According to optPBE-vdW, Pd2InGa2 intermetallic in Cm, No. 8 has a near-Fermi-level density of states (DOS, window half-width ≈ 0.4 eV) of 0.280 states/eV per atom.
At the HSE06 level, a (110) slab of BaSr4Ca intermetallic in P4/mmm, No. 123 (t_film = 6.7 Å) (remark: doubtful: it includes the strain energy of another functional's geometry) shows a specific surface energy of 0.33 J m-2.
At the MACE-MPA-0 (machine-learned potential) level, a (101) slab of TaPt intermetallic in P4/mmm, No. 123 (t_film = 18.4 Å) shows a specific surface energy of 2.05 J m-2.
According to PET-OMat-S+D3(BJ) (machine-learned potential), a sheet of HfZr4Se10 in C2/m (2 layers) has a cleavage energy of 0.47 J m-2.
At the SevenNet-0 (machine-learned potential) level, a (100) slab of TaNb2O6 (tantalum niobium oxide) in P4_2/mnm, No. 136 (t_film = 9.8 Å) shows a specific surface energy of 0.95 J m-2.
At the rVV10 level, the neutral tellurium vacancy (site 1 of 4) in TiPt3Te8 (titanium platinum telluride) in P-3m1, No. 164 (36-atom cell, μ_i = μ_i(pure element)) (remark: doubtful) shows an E_f of 1.49 eV.
At the r2SCAN level, a neutral Se-on-Sb antisite (site 1 of 2) in K2Sb2SeTe3 in P1 (32-atom cell) shows a theoretical widest gap in the density of states around E_F of 0.674 eV and a theoretical energy gap between occupied and unoccupied states of 0.322 eV.
According to r2SCAN, Mg3La4Ge (magnesium lanthanum germanide) in P4/mmm, No. 123 has a near-Fermi-level density of states (DOS, window half-width ≈ 0.2 eV) of 0.939 states/eV per atom.
According to PET-MAD-S 1.6 (machine-learned potential), the neutral tin vacancy (site 2 of 2) in Ba2Sn3S8 (barium tin sulfide) in C2/m, No. 12 (26-atom cell, μ_i = μ_i(pure element)) has an E_f of 2.41 eV.
At the rVV10 level, Br1 H1 I1 Y1 in P-3m1, No. 164 (remark: doubtful: differences from other cells or methods may come from unequal k-meshes, smearings or other settings) shows a hole effective mass m_h* harmonically averaged over directions of 1.155 mₑ.
At the rev-vdW-DF2 level, CaRhBi2 intermetallic in P4/nmm, No. 129 shows a theoretical VBM–CBM gap of 0.00 eV.
At the PBEsol+DMFT level, V3Al in Pm-3n shows a largest long-lived d-shell local moment in the paramagnetic state of 0.480 Bohr magnetons and a largest unscreened (instantaneous) d-shell local moment of 1.946 Bohr magnetons.
At the r2SCAN+rVV10 level, tin replacing gallium in Ti2GaN MAX phase (sublattice concentration 1/8) shows a substitution energy E_sub of 0.40 eV.
According to PBEsol, CoSn2 intermetallic in I4/mcm, No. 140 has a cell volume per atom of 17.7 Å3/atom. Experimentally, it has a volume of 18.42 Å³/atom (diffraction).
According to r2SCAN, a freestanding sheet of Mo1 S3 Se1 Ta1 in Cm, No. 8 (1-layer slab) (remark: doubtful) has a WF of 5.90 eV.
According to MS2, KAu in Pm-3m has a cell volume per atom of 30.3 Å3/atom.
At the MACE-MPA-0 (machine-learned potential) level, W5Mo4 intermetallic in I4/mmm, No. 139 shows a cell volume per atom of 15.9 Å3/atom.
At the HSE03 level, copper replacing platinum in ZrPt2Ag intermetallic in I4/mmm, No. 139 (sublattice concentration 1/16) shows a near-Fermi-level density of states (DOS, window half-width ≈ 0.4 eV) of 0.321 states/eV per atom.
According to rVV10, a freestanding sheet of MnSnSe4 (manganese tin selenide) in P2/m, No. 10 (1-layer slab) has a cleavage energy of 0.38 J m-2.
At the r2SCAN level, a (110) slab of CaZn2Sb2 (calcium zinc antimonide) in Amm2, No. 38 (t_film = 12.2 Å) (remark: doubtful: the cells may differ in a second way, such as a distortion that only some of them made, so their differences needn't come from the stated change) shows a theoretical direct gap E_g,dir of 0.676 eV. Experimentally, bulk CaZn2Sb2 (P-3m1) has a band gap of 0.26 eV (polycrystal, thermal gap from the Seebeck maximum).
According to r2SCAN+SOC, neutral interstitial hafnium in B2 Bi1 Hf3 in P6_3/mmc, No. 194 (supercell size: 36 atoms) has a near-Fermi-level density of states (DOS, window half-width ≈ 0.4 eV) of 0.423 states/eV per atom.
According to HSE06, the (110) surface of LiCN in Pnma (10.1 Å film) has an ionization potential (IP) of 8.46 eV.
At the HSE06 level, a neutral germanium-on-silicon antisite defect (next to 2 Si and 2 Sn) in Ge1 Si3 Sn4 in Amm2, No. 38 (32-atom cell, μ_i = μ_i(pure element)) (remark: doubtful: it includes the strain energy of another functional's geometry) shows an E_f of -0.12 eV.
At the HSE06 level, Ta2Al intermetallic in I4/mcm, No. 140 shows a near-Fermi-level density of states (DOS, window half-width ≈ 0.2 eV) of 0.457 states/eV per atom.